{"formula": "Sr4Li4AsPBi2", "sg": "P-6m2", "xc": "PET-MAD-S 1.6 (machine-learned potential)", "Hill shear modulus [GPa]": 29.06, "Hill-averaged Young's modulus [GPa]": 68.72, "Hill-averaged Poisson ratio": 0.182, "polycrystalline longitudinal sound velocity [km s⁻¹]": 3.965, "aggregate shear-wave velocity VS [km s⁻¹]": 2.471, "Debye temperature from elastic constants [K]": 272.9}
{"formula": "wurtzite CdO", "case": "hexagonal wurtzite as starting point", "xc": "DFT-LDA", "Hill shear modulus [GPa]": 15.17, "Hill-averaged Young's modulus [GPa]": 43.57, "C11 [GPa]": 152.5, "C12 [GPa]": 121.9, "C13 [GPa]": 104.5, "C33 [GPa]": 107.6}
{"formula": "TaTi2C", "sg": "Cmmm", "xc": "PET-OMat-S (machine-learned potential)", "Hill shear modulus [GPa]": 87.20, "Hill-averaged Young's modulus [GPa]": 220.2, "Hill-averaged Poisson ratio": 0.263, "polycrystalline longitudinal sound velocity [km s⁻¹]": 5.726, "aggregate shear-wave velocity VS [km s⁻¹]": 3.248, "Debye temperature from elastic constants [K]": 440.9}
{"formula": "Al3CoAg2Mo2", "sg": "P4mm", "xc": "HSE", "remark": "doubtful: the run may have ended in a false, metastable or unconverged electronic or spin state", "Hill shear modulus [GPa]": 59.18, "Hill-averaged Young's modulus [GPa]": 153.5, "C11 [GPa]": 204.0, "C12 [GPa]": 159.8, "C13 [GPa]": 75.51, "C33 [GPa]": 154.2}
{"formula": "Au2ZnSiS4", "sg": "Pc", "xc": "PET-MAD-S 1.6 (machine-learned potential)", "Hill shear modulus [GPa]": 16.21, "Hill-averaged Young's modulus [GPa]": 41.96, "Hill-averaged Poisson ratio": 0.294, "polycrystalline longitudinal sound velocity [km s⁻¹]": 3.112, "aggregate shear-wave velocity VS [km s⁻¹]": 1.680, "Debye temperature from elastic constants [K]": 198.5}
{"formula": "AlNi", "sg": "P2_13", "experiment": "AlNi (Pm-3m): Poisson's ratio = 0.31 (single crystal, aggregate average of measured single-crystal constants); AlNi (B2, Pm-3m): shear modulus = 71.5 GPa (298 K); AlNi (Pm-3m): Young's modulus = 183.1 GPa (ultrasonic pulse-echo)", "xc": "GGA-PBEsol", "remark": "doubtful", "Hill shear modulus [GPa]": 86.57, "Hill-averaged Young's modulus [GPa]": 221.4, "Hill-averaged Poisson ratio": 0.279, "polycrystalline longitudinal sound velocity [km s⁻¹]": 6.896, "aggregate shear-wave velocity VS [km s⁻¹]": 3.818, "Debye temperature from elastic constants [K]": 553.5}
{"formula": "Al2CaAs2", "sg": "P6_3/mmc", "case": "using the CaTl2As2 cell parameters", "xc": "PET-OMat-S (machine-learned potential)", "Hill shear modulus [GPa]": 22.98, "Hill-averaged Young's modulus [GPa]": 49.37, "C11 [GPa]": 52.58, "C12 [GPa]": 4.28, "C13 [GPa]": 1.07, "C33 [GPa]": 55.99}
{"formula": "PbAg8", "sg": "I4/mmm", "xc": "EAM (force field)", "Hill shear modulus [GPa]": 18.23, "Hill-averaged Young's modulus [GPa]": 51.05, "C11 [GPa]": 116.2, "C12 [GPa]": 59.72, "C13 [GPa]": 80.07, "C33 [GPa]": 96.89}